Q: What does r²SCAN give for a neutral tantalum monovacancy (next to 12 Co, 1 Mo and 3 Nb) in Ta₂NbMoCo₈ [P3m1] (36-atom cell)?
A: The electronic density of states near the Fermi level (within about 0.4 eV) is 1.095 states/eV per atom, the spin polarization around the Fermi energy is -23.55 %, the total magnetic moment per cell is 37.07 μB and the maximum site-projected spin moment is 1.681 μB.

Task: estimate the HSE06+D3(BJ) result for NbS₂ [P-6m2].
Answer: electronic density of states near the Fermi level (within about 0.4 eV) 0.613 states/eV per atom

Q: What does optB88-vdW give for a neutral rhodium antisite on the cobalt site in ScRhCoSi₂ [I-4m2] (25-atom cell)?
A: The electronic density of states near the Fermi level (within about 0.4 eV) is 0.490 states/eV per atom.

Q: What does r2SCAN+SOC give for a neutral Al vacancy (4-fold site) in La2Pd4GaAl3 [C222] (30-atom cell)?
A: The electronic density of states near the Fermi level (within about 0.4 eV) is 0.640 states/eV per atom.

Q: What does r²SCAN give for Nb3Ge [Cmcm]?
A: The electronic density of states near the Fermi level (within about 0.4 eV) is 0.625 states/eV per atom.

Q: What does r²SCAN give for a neutral gallium monovacancy (site 2 of 4) in Ga₄N₃P [R3m] (32-atom cell)?
A: The electronic density of states near the Fermi level (within about 0.4 eV) is 0.199 states/eV per atom.

Task: estimate the vdW-DF3-opt1 result for IrPt₃ [Pm-3m].
Answer: electronic density of states near the Fermi level (within about 0.4 eV) 1.424 states/eV per atom

Q: What does r²SCAN give for Ta substituting for Sc in Sc2C [P-3m1] (1 in 18)?
A: The electronic density of states near the Fermi level (within about 0.4 eV) is 0.763 states/eV per atom.

Q: What does PBEsol give for a neutral oxygen interstitial defect in PdAu₆Cu [P4/mmm] (32-atom cell)?
A: The electronic density of states near the Fermi level (within about 0.4 eV) is 0.328 states/eV per atom.

Q: What does optB88-vdW give for Ti₃TaGa₂N₂ [P3m1]?
A: The electronic density of states near the Fermi level (within about 0.4 eV) is 0.461 states/eV per atom.

Task: estimate the HSE06 result for ScInTe₂ [R3m] (remark: doubtful: the average over energy may be far from the value at the Fermi level itself, and can even change the other way).
Answer: electronic density of states near the Fermi level (within about 0.4 eV) 0.161 states/eV per atom

Q: What does LDA give for L12 Fe3Pt [Pm-3m]?
A: The electronic density of states near the Fermi level (within about 0.4 eV) is 1.336 states/eV per atom, the spin polarization around the Fermi energy is -31.96 % and the maximum site-projected spin moment is 2.536 μB.
Experiment gives it an ordered moment of 2.7 μB (for Fe).